Simulation summary

We ran SevenNet-l3i5 (machine-learned potential) on Hf2CN in I41/amd and found that its formation energy per atom is -1.46 eV per atom.
We ran PBEsol on Sr3TiAl2O9 in #164 (+1% biaxial strain in the (0001) plane, other dimensions held) and found that its lowest q = 0 optical phonon frequency ν_opt (minus sign if imaginary) is 121.4 cm⁻¹.
When TaAg3Zn2 in P4/mmm is calculated with HSE06, the density of states within about 0.2 eV of the Fermi energy is 0.344 states/eV per atom.
We ran PET-OMAD-S (machine-learned potential) on Zr3WSi2 in #42 and found that its formation energy per atom is -0.66 eV per atom.
When Cs2CrF5 in #123 is calculated with r²SCAN, the Γ-point frequency of the computational cell's topmost phonon branch is 567.5 cm⁻¹ and the maximum atom-resolved spin moment is 2.529 μB.
We ran r²SCAN on Cu2GeSTe2 in #44 (-1.5% uniaxial strain along [001]) and found that its density of states within about 0.2 eV of the Fermi energy is 0.256 states/eV per atom, its strain energy per atom is 0.624 meV/atom and its σ_uniaxial (tensile > 0) is -0.542 GPa.
We ran PBEsol on LaAuO3 in #11 and found that its low-frequency dielectric constant is 12.4.
When L21 MnCo2Ge is calculated with r²SCAN, the density of states within about 0.2 eV of the Fermi energy is 0.322 states/eV per atom, the mean carrier speed at the Fermi energy is 5.358 10⁵ m/s, the DOS spin polarization near E_F is 78.13 % and the maximum atom-resolved spin moment is 3.246 μB. As measured, it has an ordered moment of 3.25 μB (for Mn, XMCD).
When ZnInGaTe2Se2 in C2 is calculated with PBE0, the G_H is 19.55 GPa, the Hill Young's modulus E_H is 49.14 GPa, the Γ-point frequency of the computational cell's topmost phonon branch is 229.1 cm⁻¹, the energy of mixing ΔE_mix (reference states: ZnIn2Te2Se2 and ZnGa2Te2Se2, both in space group C2) is 7.586 meV/atom, the isotropic Poisson ratio (VRH) is 0.256 and the polycrystalline longitudinal sound velocity is 3.335 km/s.
When ordered CdS0.75Se0.25 in #25 is calculated with DD-RSH-CAM, the calculated direct band gap is 2.302 eV.
We ran PBEsol on 4H-ZnS and found that its lowest q = 0 optical phonon frequency ν_opt (minus sign if imaginary) is 55.41 cm⁻¹, its mean phonon thermal conductivity κ_ph at a temperature of 300 K is 34.22 W/m·K, its lattice thermal conductivity κ_⊥ (normal to c) at 300 K is 34.77 W/m·K, its phonon thermal conductivity along the c-axis at 300 K is 33.11 W/m·K and its mean κ_lat of the monoisotopic crystal at T = 300 K is 38.69 W/m·K. In the lab, ZnS (cubic, F-43m) shows a thermal conductivity of 0.27 W/(cm K) (300 K). In the lab, ZnS (phase not stated) shows a thermal conductivity of 27 W/(m K) (grade ZnS(m)). In the lab, ZnS (wurtzite, P63mc) shows a thermal conductivity of 27 W/(m K) (in the basal plane).
We ran r2SCAN+SOC on beta-Bi2Ti4O11 (+2% biaxial strain in the (001) plane) and found that its atomic volume is 12.5 A^3/atom. When unstrained Bi2Ti4O11 (C2/m) is measured, the volume is 12.24 Å³/atom (diffraction).
When Ga2AlN2P in #44 (+1.5% biaxial strain in the (100) plane) is calculated with r2SCAN+D4, the strain energy per atom is 6.385 meV/atom and the half-trace of the in-plane stress tensor (compression negative) is 5.049 GPa.
When V2ZrS5Te in #156 (on the lattice of V2MoS5Te) is calculated with r2SCAN+D3(BJ), the lowest q = 0 optical phonon frequency ν_opt (minus sign if imaginary) is 22.56 cm⁻¹.
When CsSr2O6I in R-3 is calculated with LDA, the lowest q = 0 optical phonon frequency ν_opt (minus sign if imaginary) is 61.90 cm⁻¹.
We ran PBEsol on CsY2TlSe4 in #187 (+0.5% uniaxial strain along [0001]) and found that its low-frequency dielectric constant is 15.8.
We ran PBEsol on ordered GaP0.6Sb0.4 in #44 and found that its calculated bandgap energy is 0.16 eV.
We ran HSE06 on IrSnTe in #14 and found that its atomic volume is 22.3 A^3/atom.
When Ag2CdSiSSe3 in #8 is calculated with r²SCAN, the calculated bandgap energy is 0.89 eV.
When TiZrVSe6 in #146 is calculated with r2SCAN+SOC, the magnetic moment is 0.13 μB per atom.
We ran PBEsol on ordered CaBr0.5Cl3.5 in #1 and found that its hole effective mass m_h* harmonically averaged over directions is 1.857 m₀, its G_H is 7.93 GPa, its Hill Young's modulus E_H is 20.14 GPa, its Γ-point frequency of the computational cell's topmost phonon branch is 364.2 cm⁻¹, its energy of mixing ΔE_mix (reference states: CaCl4 and CaBr4, both in space group P-1) is 11.44 meV/atom and its isotropic Poisson ratio (VRH) is 0.269.
When Ag2PbBr4 in #12 is calculated with PBEsol, the conduction-band effective mass is 0.43 m₀.
We ran HSE06+BSE on MgLaLuSiO6 in #146 (remark: doubtful) and found that its E_b (lowest direct exciton) is 0.898 eV, its optical gap (lowest bright exciton) is 6.057 eV and its n at 589 nm including e–h interaction is 2.065.
When GeSi5 in #44 (+3% uniaxial strain along [001]) is calculated with GFN1-xTB (tight binding), the calculated bandgap energy is 0.33 eV.
When MgSn3O4 in #107 is calculated with rVV10, the single-crystal elastic constant C11 is 165.1 GPa, the single-crystal elastic constant C12 is 0.55 GPa, the single-crystal elastic constant C13 is 11.97 GPa, the single-crystal elastic constant C33 is 27.45 GPa and the single-crystal elastic constant C44 is 4.79 GPa.
When white P in #2 is calculated with r2SCAN+D3(BJ) (remark: without LO-TO splitting), the highest optical phonon frequency at Γ is 620 cm⁻¹. Measurements on P (orthorhombic A17 black phosphorus, Cmce) find a highest zone-centre phonon of 467 cm⁻¹ (Raman).
When NaLi2SbBr6 in #148 is calculated with r²SCAN, the ρ is 3.691 g/cm3, the mean nearest-neighbour distance is 2.734 Å, the a-axis length is 6.916 Å, the c is 20.79 Å and the average Sb-site bond length (6 nearest neighbors) is 2.817 Å.
We ran WC on MgGa in #221 and found that its density of states within about 0.2 eV of the Fermi energy is 0.351 states/eV per atom and its mean carrier speed at the Fermi energy is 15.06 10⁵ m/s.
We ran PBEsol on RbZn4P2Bi in #166 (remark: without LO-TO splitting) and found that its highest optical phonon frequency at Γ is 310 cm⁻¹.
We ran PBEsol on Ba2AlIn3Se4Te4 in #6 and found that its polycrystalline longitudinal sound velocity is 2.758 km/s, its polycrystalline shear wave velocity is 1.525 km/s and its elastic Debye temperature θ_D is 157.3 K.
When Al3Au4Zn in #123 is calculated with PET-MAD-S 1.6 (machine-learned potential), the formation energy per atom is -0.22 eV per atom.
We ran GW (G0W0@r2SCAN) on Ca3NP in #194 and found that its calculated bandgap energy is 1.37 eV.